First-principles data

lithium vanadium fluoride LiV2F6 [P312, #149]
functional: r²SCAN+U
largest site-resolved magnetic moment: 2.20 μ_B
μ_0M: 0.59 T
ferromagnetic stabilization energy relative to the lowest competing magnetic order: 9 meV per magnetic atom

Ca2CoSi2O7 [P-421m]
functional: r²SCAN+U
largest site-resolved magnetic moment: 2.50 μ_B
μ_0M: 0.00 T
ferromagnetic stabilization energy relative to the lowest competing magnetic order: -3 meV per magnetic atom
measured: ordered moment 3.1 μB (melilite (averaged tetragonal structure), single crystal, for Co, 2 K, single-crystal neutron diffraction)

lithium manganese oxide Li3Mn4O8 [P2, #3]
functional: r²SCAN+U
largest site-resolved magnetic moment: 3.37 μ_B
μ_0M: 1.24 T
absolute spin polarisation at the Fermi level: 100 %
ferromagnetic stabilization energy relative to the lowest competing magnetic order: 5.9 meV per magnetic atom

lead iron niobium oxide Pb2FeNbO6 [Amm2, #38]
functional: r²SCAN+U
largest site-resolved magnetic moment: 3.88 μ_B
μ_0M: 0.00 T
ferromagnetic stabilization energy relative to the lowest competing magnetic order: -244 meV per magnetic atom
measured: PbFe0.5Nb0.5O3 (alloy, rhombohedral perovskite, R3): ordered moment 0.8 μB (polycrystal, for Fe, 77 K, neutron diffraction)

Ca-Co-Ni compound CaCo2Ni3 [P6/mmm, #191]
functional: r²SCAN
largest site-resolved magnetic moment: 1.99 μ_B
μ_0M: 0.79 T
absolute spin polarisation at the Fermi level: 83 %
ferromagnetic stabilization energy relative to the lowest competing magnetic order: 10.1 meV per magnetic atom

cobalt chromium fluoride CoCrF6 [P2_1/c, #14]
functional: r²SCAN+U
largest site-resolved magnetic moment: 3.10 μ_B
μ_0M: 0.00 T
ferromagnetic stabilization energy relative to the lowest competing magnetic order: -73 meV per magnetic atom

hexagonal Laves phase Co3GeMn2 [P6_3/mmc, #194]
functional: r²SCAN
largest site-resolved magnetic moment: 3.84 μ_B
absolute spin polarisation at the Fermi level: 62 %

α-TiO [C2/m]
functional: r²SCAN
remark: the magnetic order is undecided
largest site-resolved magnetic moment: 0.23 μ_B
μ_0M: 0.00 T
absolute spin polarisation at the Fermi level: 0.0 %
ferromagnetic stabilization energy relative to the lowest competing magnetic order: -2.5 meV per magnetic atom

Br3S4Si2Ti [Imma, #74]
functional: r²SCAN+rVV10
largest site-resolved magnetic moment: 0.51 μ_B
μ_0M: 0.00 T
ferromagnetic stabilization energy relative to the lowest competing magnetic order: -31 meV per magnetic atom

uranium molybdenum carbide UMoC2 [Pnma, #62]
functional: r²SCAN
remark: the magnetic order is undecided
largest site-resolved magnetic moment: 0.90 μ_B
μ_0M: 0.00 T
absolute spin polarisation at the Fermi level: 0.0 %
ferromagnetic stabilization energy relative to the lowest competing magnetic order: -3 meV per magnetic atom

iron gallium chloride Fe2Ga5Cl9 [I4mm, #107]
functional: r²SCAN+rVV10
largest site-resolved magnetic moment: 3.32 μ_B
μ_0M: 0.00 T
ferromagnetic stabilization energy relative to the lowest competing magnetic order: -4 meV per magnetic atom

C2FeLiN4 [Pnnm, #58]
functional: r²SCAN
largest site-resolved magnetic moment: 3.79 μ_B
μ_0M: 0.00 T
ferromagnetic stabilization energy relative to the lowest competing magnetic order: -116 meV per magnetic atom

vanadium iron phosphide V2FeP3 [R-3c, #167]
functional: r²SCAN
largest site-resolved magnetic moment: 2.39 μ_B
μ_0M: 0.00 T
absolute spin polarisation at the Fermi level: 0.0 %

V3FeB2 [Pmm2]
functional: r²SCAN
largest site-resolved magnetic moment: 2.51 μ_B
μ_0M: 0.19 T
absolute spin polarisation at the Fermi level: 25 %

Ba2CoO6Sb [C2/c, #15]
functional: r²SCAN+U
largest site-resolved magnetic moment: 2.97 μ_B
μ_0M: 0.00 T
ferromagnetic stabilization energy relative to the lowest competing magnetic order: -57 meV per magnetic atom

BaGdCo2O5 [P4/mmm]
functional: r²SCAN
largest site-resolved magnetic moment: 6.89 μ_B
μ_0M: 0.00 T
absolute spin polarisation at the Fermi level: 0.0 %
ferromagnetic stabilization energy relative to the lowest competing magnetic order: -136 meV per magnetic atom

Mn2Rh4AlSb [P4/mmm]
functional: r²SCAN
largest site-resolved magnetic moment: 4.01 μ_B
μ_0M: 1.01 T
absolute spin polarisation at the Fermi level: 74 %
ferromagnetic stabilization energy relative to the lowest competing magnetic order: 26 meV per magnetic atom

Ba2FeZrO6 [R-3m]
functional: r²SCAN+U
largest site-resolved magnetic moment: 3.99 μ_B
μ_0M: 0.34 T
ferromagnetic stabilization energy relative to the lowest competing magnetic order: 27 meV per magnetic atom

RbWF4 [P4/mbm]
functional: r²SCAN
largest site-resolved magnetic moment: 1.41 μ_B
μ_0M: 0.00 T
ferromagnetic stabilization energy relative to the lowest competing magnetic order: -40 meV per magnetic atom

FeF3 [I4/mcm]
functional: r²SCAN+U
largest site-resolved magnetic moment: 4.08 μ_B
μ_0M: 0.00 T
ferromagnetic stabilization energy relative to the lowest competing magnetic order: -161.9 meV per magnetic atom
measured: FeF3 (Fd-3m): ordered moment 3.32 μB (for Fe, by neutron scattering); FeF3 (R-3c): saturation magnetisation 0.004 T (300 K, weak net moment of antiferromagnet)

FeOF [Pmn21]
functional: r²SCAN+rVV10
largest site-resolved magnetic moment: 3.68 μ_B
μ_0M: 0.00 T
ferromagnetic stabilization energy relative to the lowest competing magnetic order: -351 meV per magnetic atom
measured: FeOF (P42/mnm): ordered moment 4.8 μB (for Fe, 4.2 K)

Al2MnO4 spinel
functional: r²SCAN+U
largest site-resolved magnetic moment: 4.01 μ_B
μ_0M: 0.00 T
ferromagnetic stabilization energy relative to the lowest competing magnetic order: -28.3 meV per magnetic atom
measured: ordered moment 3.3 μB (spinel, for Mn, neutron diffraction)

F8GeRe [P4/mbm, #127]
functional: r²SCAN+rVV10
largest site-resolved magnetic moment: 1.31 μ_B
μ_0M: 0.00 T
ferromagnetic stabilization energy relative to the lowest competing magnetic order: -69 meV per magnetic atom

lithium manganese iron oxide LiMnFeO3 [C222, #21]
functional: r²SCAN+U
largest site-resolved magnetic moment: 3.97 μ_B
μ_0M: 0.00 T
ferromagnetic stabilization energy relative to the lowest competing magnetic order: -247 meV per magnetic atom

cesium mercury technetium bromide Cs2HgTcBr6 [Fm-3m, #225]
functional: r²SCAN
largest site-resolved magnetic moment: 2.34 μ_B
μ_0M: 0.00 T
ferromagnetic stabilization energy relative to the lowest competing magnetic order: -9 meV per magnetic atom

lithium thallium iron chloride LiTl2FeCl6 [R-3m, #166]
functional: r²SCAN+U+rVV10
largest site-resolved magnetic moment: 4.06 μ_B
μ_0M: 0.00 T
ferromagnetic stabilization energy relative to the lowest competing magnetic order: -7 meV per magnetic atom

CoPdCl4 [P21/m]
functional: r²SCAN+U
largest site-resolved magnetic moment: 2.68 μ_B
μ_0M: 0.00 T
ferromagnetic stabilization energy relative to the lowest competing magnetic order: -2 meV per magnetic atom

potassium nickel platinum fluoride K2NiPtF6 [Fm-3m, #225]
functional: GGA-PBE
largest site-resolved magnetic moment: 1.38 μ_B
μ_0M: 0.00 T

MnCo2RhP2 [Pmn21]
functional: GGA-PBE
largest site-resolved magnetic moment: 2.92 μ_B
μ_0M: 0.65 T
absolute spin polarisation at the Fermi level: 54 %
ferromagnetic stabilization energy relative to the lowest competing magnetic order: 140 meV per magnetic atom

VBrF [I41md]
functional: r²SCAN+U
largest site-resolved magnetic moment: 2.29 μ_B
μ_0M: 0.00 T
ferromagnetic stabilization energy relative to the lowest competing magnetic order: -18.6 meV per magnetic atom

gold chromium telluride AuCrTe2 [R-3m, #166]
functional: r²SCAN
largest site-resolved magnetic moment: 3.12 μ_B
μ_0M: 0.00 T
ferromagnetic stabilization energy relative to the lowest competing magnetic order: -2 meV per magnetic atom

chromium oxide Cr7O12 [R3c, #161]
functional: r²SCAN+U
largest site-resolved magnetic moment: 2.27 μ_B
μ_0M: 1.11 T
absolute spin polarisation at the Fermi level: 100 %
ferromagnetic stabilization energy relative to the lowest competing magnetic order: 34.2 meV per magnetic atom